Q: What does DFT (LDA) give for Sc2Ge3Se6 [R3m]?
A: The volume is 22 Å³ per atom.

Q: What does CHGNet 0.3.0 (machine-learned potential) give for a two-dimensional structure of WSSe (strained +0.75% along both in-plane axes) (remark: without LO-TO splitting)?
A: The top optical phonon is 367 cm⁻¹.

Q: What does hybrid DFT (HSE06) give for wurtzite boron nitride?
A: The calculated band gap is 6.5 eV.
When BN (h-BN, P63/mmc) is measured, the band gap is 6.1 eV.

Q: What does SevenNet-l3i5+D3(BJ) (machine-learned potential) give for LuScO2Br2 [P4mm, No. 99] ((001) biaxial strain, ε = -2.4%) (remark: without LO-TO splitting)?
A: The top optical phonon is 592 cm⁻¹.

Task: estimate the DFT (LDA) result for Ge2CO2 [I-4m2, No. 119] ((001) biaxial strain, ε = -0.5%).
Answer: volume 11 Å³ per atom

Q: What does DFT-PBEsol give for CrSe [P63/mmc]?
A: The density is 6.709 g/cm³, the mean distance to the nearest neighbour is 2.531 Å, the lattice constant a is 3.569 Å, the lattice constant c is 5.879 Å and the mean distance from the Cr site to its 6 nearest neighbours is 2.531 Å.
As measured, it has a density of 6.1 g/cm³ (hexagonal, 298 K) and a = 3.71, c = 6.03 Å (NiAs type, 298 K).

Q: What does DFT-PBEsol give for molybdenum mononitride (MoN) [P63/mmc, No. 194] (+1.6% biaxial (0001) strain at constant perpendicular cell length)?
A: The density of states within about 0.2 eV of the Fermi level is 0.399 states/eV per atom, the energy relative to the unstrained cell is 12.96 meV/atom and the mean in-plane stress, positive in tension is 12.74 GPa.

Q: What does DFT-PBE give for rutile TiO2 [P42/mnm]?
A: The volume is 11 Å³ per atom.
Experimentally, TiO2 (P42/mnm) has a volume of 10.38 Å³/atom (diffraction).

Q: What does MS2 give for copper monoxide (CuO) [P63mc, No. 186]?
A: The density of states within about 0.2 eV of the Fermi level is 1.050 states/eV per atom.

Task: estimate the DFT-PBEsol result for diindium trioxide (In2O3) [R-3, No. 148] ([0001], [11-20] shear strain component = +5.4%) (remark: doubtful).
Answer: hole mass (harmonic mean over directions) 1.909 m_e

Task: estimate the DFT-PBEsol result for In3GaO6 [R3].
Answer: lattice constant a 5.392 Å, lattice constant c 14.23 Å, density 7.092 g/cm³, mean distance to the nearest neighbour 2.050 Å, shortest distance from In to its first shell of neighbours 2.111 Å and longest distance from In to its first shell of neighbours 2.277 Å

Task: estimate the rev-vdW-DF2 result for tungstenite (tungsten(IV) sulfide) [P63/mmc, No. 194].
Answer: shear modulus (Hill average) 43.55 GPa, Young's modulus (Hill average) 105.1 GPa, elastic constant C11 243.9 GPa, elastic constant C12 53.66 GPa and elastic constant C13 10.75 GPa
In the lab, WS2 (P63/mmc) shows a Young's modulus of 302.4 GPa (monolayer).

Q: What does DFT (LDA) give for AgCu3Ni2Sn2 [Amm2] (at 8 GPa)?
A: The density of states within about 0.2 eV of the Fermi level is 0.401 states/eV per atom.

Task: estimate the DFT-PBE result for tungsten(VI) sulfide (WS3) [P6/mmm, No. 191].
Answer: density of states within about 0.4 eV of the Fermi level 0.538 states/eV per atom, shear modulus (Hill average) 39.37 GPa, Young's modulus (Hill average) 100.2 GPa, elastic constant C11 151.9 GPa, elastic constant C12 36.20 GPa and elastic constant C13 21.38 GPa

Task: estimate the DFT-PBE result for TlGaAlP3 [Imm2, No. 44].
Answer: energy of formation -0.2 eV per atom

Q: What does PET-OMat-S (machine-learned potential) give for ordered In0.25Ga0.75P [P3m1, No. 156]?
A: The elastic constant C44 is 35.44 GPa, the Poisson's ratio (Hill average) is 0.250, the Vickers hardness (empirical estimate) is 6.271 GPa, the longitudinal speed of sound in a polycrystal is 5.458 km/s, the transverse speed of sound in a polycrystal is 3.152 km/s and the elastic Debye temperature is 370.5 K.

Task: estimate the DFT-PBEsol result for Al4P2AsSb [Pmm2, No. 25] ((010) biaxial strain, ε = -1%) (remark: doubtful).
Answer: hole mass (harmonic mean over directions) 0.360 m_e

Task: estimate the DFT (r2SCAN) result for Sn2GeSi3N8 [Pm, No. 6] ([010], [100] shear strain component = +2.25%).
Answer: calculated smallest direct gap 2.303 eV

Task: estimate the PET-MAD-S 1.6 (machine-learned potential) result for Mo3Si5C8 [P3m1, No. 156] ((0001) biaxial strain, ε = -0.75%).
Answer: energy relative to the unstrained cell 1.673 meV/atom and mean in-plane stress, positive in tension -3.151 GPa

Task: estimate the rev-vdW-DF2 result for TiCoGa5 [P4/mmm, No. 123] (uniaxial strain ∥ [001]: +2%).
Answer: calculated band gap 0.0 eV

Q: What does RPBE give for PtCoSi [Pm, No. 6] (remark: doubtful)?
A: The volume is 13 Å³ per atom.

Task: estimate the MACE-MPA-0 (machine-learned potential) result for LaPdInO4 [I4mm, No. 107] (4 GPa).
Answer: volume 13 Å³ per atom

Task: estimate the PBE+D3(BJ) result for ordered In0.25Ga0.75Te [P3m1, No. 156] (uniaxial strain ∥ [1-100]: -1%).
Answer: mean transverse strain 0.258 %

Task: estimate the SevenNet-l3i5 (machine-learned potential) result for YbMn2Sb2 [P-3m1, No. 164] ((0001) biaxial strain, ε = -2%).
Answer: volume 25 Å³ per atom
In the lab, unstrained YbMn2Sb2 (P-3m1) shows a volume of 26.35 Å³/atom (diffraction).

Task: estimate the rev-vdW-DF2 result for α-selenium(I) bromide (2 GPa).
Answer: hole mass (harmonic mean over directions) 0.453 m_e

Task: estimate the DFT-PBE result for a sheet of CdZnCl4.
Answer: mean electron mass 0.45 electron masses

Task: estimate the rev-vdW-DF2 result for PtSnMoS6 [P3m1, No. 156].
Answer: lattice constant a 3.509 Å, lattice constant c 16.71 Å, density 5.612 g/cm³ and mean distance to the nearest neighbour 2.470 Å

Task: estimate the DFT-PBEsol result for fluorite-type Al2Cu [Fm-3m, No. 225].
Answer: lattice constant a 5.730 Å, density 4.150 g/cm³ and mean distance to the nearest neighbour 2.481 Å
In experiments on Al2Cu (θ, tetragonal, I4/mcm), the density is 4.34 g/cm³.

Task: estimate the PET-OMat-S (machine-learned potential) result for Sr2MnVO6 [P4/mmm, No. 123].
Answer: volume 12 Å³ per atom

Task: estimate the optB88-vdW result for Cd3HgZn2Se6 [P3m1, No. 156].
Answer: volume 28 Å³ per atom

Q: What does PET-OMat-S (machine-learned potential) give for NaLiV2O6 [C2/c, No. 15]?
A: The volume is 14 Å³ per atom.
In the lab, it shows a volume of 13.27 Å³/atom (diffraction).

Task: estimate the DFT-PBEsol result for GaScO3 [P3m1, No. 156].
Answer: lowest optical phonon at the zone centre (negative if imaginary) 75.00 cm⁻¹, mean electronic relative permittivity 4.644, long-wavelength refractive index (mean over directions) 2.155 and birefringence (extraordinary less ordinary index) -0.268